Experimentally, unstrained GaN (wurtzite, P63mc) has a band gap of 3.42 eV (300 K). According to RPBE, wurtzite GaN (P63mc) (+2.4% biaxial strain in the (11-20) plane, other dimensions held) has a computed minimum vertical band gap of 1.578 eV.

At the PBEsol level, NaCoF3 (Cmcm) shows a computed band gap E<sub>g</sub> of 0.00 eV.

According to PBEsol, Mg<sub>6</sub>As<sub>3</sub>Bi (R-3m, no. 166) ((0001)-plane biaxial strain: -1.5%) has an average DOS within approximately ±0.2 eV of the Fermi level of 0.084 states/eV per atom, an elastic strain energy of 2.700 meV per atom and an average in-plane stress (σ<sub>xx</sub> + σ<sub>yy</sub>)/2 (tensile > 0) of -1.232 GPa.

At the SevenNet-l3i5 (machine-learned potential) level, MgZn2O3 (Cm) shows a configurational energy (Imm2 ordering taken as zero) of -0.227 meV per atom.

According to PBE, KBiHf<sub>2</sub>O<sub>6</sub> (Amm2, no. 38) (under biaxial strain of +4.5% in the (001) plane, other dimensions fixed) has an average in-plane stress (σ<sub>xx</sub> + σ<sub>yy</sub>)/2 (tensile > 0) of 13.09 GPa.

As measured, unstrained Sr2MgWO6 (I4/m) has a = 5.588, c = 7.949 Å (295 K, X-ray diffraction). According to PBE, double perovskite strontium magnesium tungstate (I4/m, no. 87) ((001)-plane biaxial strain: +1%) has a unit cell dimension a of 5.676 Å, a c lattice constant of 7.987 Å, a density ρ of 6.186 g/cc, a mean nearest-neighbor separation of 2.088 Å, a shortest W–X distance (X in the first shell) of 1.930 Å and a longest W bond length in the first coordination shell of 1.941 Å.

At the PET-OMAD-S (machine-learned potential) level, a 2D form of BiGeSbTe₄ (-2% biaxial strain in its plane) shows a frequency of the lowest Γ-point optical mode (negative values denote imaginary frequencies) of 30.53 1/cm.

At the SevenNet-l3i5 (machine-learned potential) level, In<sub>2</sub>GaAl<sub>2</sub>P<sub>5</sub> (R3m, no. 160) shows a B<sub>0</sub> of 64 GPa.

When TaVO5 (Pnma) is measured, the volume is 16.19 Å³/atom (diffraction). According to PBEsol, TaVO5 (I4mm) has an average volume per atom of 17.0 Å3/atom.

Experiment gives SnSe2 (P-3m1) a band gap of 1.0 eV (CdI2 type (C6), indirect). At the HSE06@PBE level, CdI2-type tin(IV) selenide shows a computed band gap E<sub>g</sub> of 1.24 eV.

According to r2SCAN, CuGaSiO4 (Cc) (+1% biaxial strain in the (001) plane, other dimensions held) has a computed minimum vertical band gap of 1.270 eV.

At the rev-vdW-DF2 level, SiH (P-3m1, no. 164) ((0001)-plane biaxial strain: -3%) shows a computed band gap E<sub>g</sub> of 1.92 eV.